DFT results

Task: estimate the GGA-PBEsol result for Co (cobalt) [Fm-3m].
Answer: electronic density of states near the Fermi level (within about 0.2 eV) 1.144 states/eV per atom, average Fermi velocity 3.774 10⁵ m/s, spin polarization near the Fermi level -73.95 %, VRH shear modulus G 111.6 GPa, Hill-averaged Young's modulus 288.1 GPa and elastic tensor component C$_{11}$ 318.0 GPa
When it is measured, the Young's modulus is 199.7 GPa (β (fcc), 298 K) and the C11 is 225 GPa (298 K). When Co (P63/mmc) is measured, the shear modulus is 75 GPa.

Q: What does DFT-LDA give for a sheet of Pb2SSe (+2% uniaxial strain in its plane, at right angles to a shortest lattice vector, other dimensions held) (remark: doubtful)?
A: The ionization potential (IP) is 4.75 eV.

Q: What does GGA-PBEsol give for hexagonal iron(II) selenide?
A: The electronic density of states near the Fermi level (within about 0.2 eV) is 1.039 states/eV per atom, the spin polarization near the Fermi level is -45.89 % and the largest atomic spin magnetic moment is 2.428 μ_B.

Task: estimate the PBE+U result for SrCr4O9 [Pmmn].
Answer: net magnetic moment μ 0.00 Bohr magnetons per atom

Task: estimate the CHGNet 0.3.0 (machine-learned potential) result for ZnGaScO$_{4}$ [R3m].
Answer: average volume per atom 11.7 A^3/atom

Task: estimate the DFT-LDA result for Zn$_{3}$MgO$_{4}$ [Cm] ((100) plane strained biaxially by +2.4%) (remark: doubtful: it includes the strain energy of another functional's geometry).
Answer: energy relative to the unstrained structure 15.56 meV atom⁻¹

Q: What does GGA-PBEsol give for AlGa$_{3}$In$_{2}$N$_{6}$ [Cm]?
A: The hole conductivity effective mass (directional harmonic mean) is 0.349 mₑ.

Q: What does GGA-PBEsol give for Al$_{4}$P$_{3}$As [I-42m] ((001) plane strained biaxially by +0.5%)?
A: The out-of-plane strain normal to (001) is -0.520 %.

Q: What does GGA-PBEsol give for WRuAgAl [F-43m] (remark: doubtful)?
A: The electronic density of states near the Fermi level (within about 0.2 eV) is 0.347 states/eV per atom.

Task: estimate the GGA-PBEsol result for AlTiCo [I4mm].
Answer: direction-averaged resistivity scaling figure of merit (ρ$_{0λ}$) 12.33 10⁻¹⁶ Ω m², bulk resistivity × MFP, basal plane 12.03 10⁻¹⁶ Ω m², ρλ along the c-axis 12.98 10⁻¹⁶ Ω m², ν$_{VRH}$ 0.291, isotropic aggregate V$_{P}$ 6.755 km s⁻¹ and isotropic aggregate V$_{S}$ 3.670 km s⁻¹

Task: estimate the rSCAN result for HgY [Pm-3m] ((001) plane strained biaxially by -2%).
Answer: electronic density of states near the Fermi level (within about 0.2 eV) 0.811 states/eV per atom, average Fermi velocity 4.447 10⁵ m/s, energy relative to the unstrained structure 5.579 meV atom⁻¹ and direction-averaged in-plane stress σ$_{ip}$ (positive for tension) -1.557 GPa

Q: What does PET-OMat-S (machine-learned potential) give for Li3As [P6/mmm]?
A: The average volume per atom is 21.7 A^3/atom.
Experiment gives Li3As (P63/mmc) a volume of 16.27 Å³/atom (diffraction).

Q: What does r²SCAN give for Sc$_{4}$YN$_{5}$ [Immm]?
A: The average volume per atom is 12.1 A^3/atom.

Task: estimate the MACE-MPA-0 (machine-learned potential) result for Ge$_{2}$SiC [R3m] (at p = 12 GPa).
Answer: average volume per atom 13.9 A^3/atom

Q: What does GGA-PBE give for Ru$_{2}$GeSi [P2$_{1}$/m]?
A: The average Ru-site bond length (10 nearest neighbors) is 2.694 Å.

Task: estimate the GGA-PBEsol result for WNbSi$_{4}$ [P2$_{1}$/m] ((001) plane strained biaxially by +2.4%).
Answer: average volume per atom 14.5 A^3/atom

Task: estimate the GGA-PBE result for Al$_{2}$GaInZn$_{2}$O$_{8}$ [Pm].
Answer: average Zn-site bond length (4 nearest neighbors) 1.990 Å

Task: estimate the SevenNet-0 (machine-learned potential) result for TiSnSrBaO$_{6}$ [Pmmm].
Answer: average volume per atom 13.5 A^3/atom

Task: estimate the WC result for AlB3P4 [Pmm2] (remark: doubtful: the gap is so narrow that the bands may be crossed or inverted).
Answer: calculated smallest valence-to-conduction band gap at the same k-point 0.379 eV

Q: What does MACE-MPA-0+D3(BJ) (machine-learned potential) give for AgCuSe (copper silver selenide) [Cmcm] (+5.4% shear deformation between [001] and [100])?
A: The energy relative to the unstrained structure is 3.234 meV atom⁻¹ and the tangential stress is 1.020 GPa.

Q: What does GGA-PBEsol give for TiZrC2 [P4/mmm] (on the lattice of HfZrC2)?
A: The electronic density of states near the Fermi level (within about 0.2 eV) is 0.163 states/eV per atom and the average Fermi velocity is 4.765 10⁵ m/s.

Task: estimate the PBE+D4 result for GaInSb$_{2}$ [R-3m].
Answer: electronic density of states near the Fermi level (within about 0.2 eV) 0.571 states/eV per atom and average Fermi velocity 9.031 10⁵ m/s

Task: estimate the GGA-PBEsol result for Ti2PdAu [Pmm2] (-0.75% uniaxial strain along [001]).
Answer: maximum first-shell Pd–neighbour separation r$_{max}$ 2.916 Å and mean ε$_{trans}$ 0.228 %

Task: estimate the CHGNet 0.3.0 (machine-learned potential) result for GeSi$_{3}$C$_{6}$ [Cm] ((010) plane strained biaxially by +2.4%) (remark: doubtful: it relaxed to a cell whose proportions differ from the given one's by over 8%).
Answer: average volume per atom 9.9 A^3/atom

Q: What does PET-OMAD-S (machine-learned potential) give for GeC (germanium carbide) [R-3m] (in the SiC lattice) (remark: without LO-TO splitting)?
A: The maximum zone-center phonon frequency (no LO-TO splitting) is 1089 1/cm.

Task: estimate the rev-vdW-DF2+U result for FePS$_{3}$ (iron phosphorus trisulfide) [C2/m].
Answer: net magnetic moment μ 0.80 Bohr magnetons per atom

Task: estimate the PBE+rVV10L result for PtZrS$_{4}$ [P2/m].
Answer: hole conductivity effective mass (directional harmonic mean) 0.520 mₑ

Task: estimate the r²SCAN result for Sn$_{8}$AuPd [C222] (at p = 2 GPa).
Answer: calculated energy gap 0.00 eV

Q: What does GGA-PBEsol give for Al$_{2}$CdMgSc$_{2}$O$_{8}$ [Pm]?
A: The enthalpy of formation is -2.92 eV atom⁻¹.

Q: What does vdW-DF2 give for MoTaCN [P-6] (remark: doubtful: it includes the strain energy of another functional's geometry)?
A: The enthalpy of formation is -0.50 eV atom⁻¹.

Task: estimate the GGA-PBEsol result for TaNb3N4 [P-6m2] (-0.75% uniaxial strain along [0001]).
Answer: electronic density of states near the Fermi level (within about 0.2 eV) 0.098 states/eV per atom, energy relative to the unstrained structure 1.562 meV atom⁻¹ and uniaxial stress (tension positive) -5.878 GPa

Task: estimate the r²SCAN result for an isolated sheet of VS$_{2}$ (vanadium disulfide).
Answer: min. optical phonon freq. at Γ (imag. as negative) 212.5 1/cm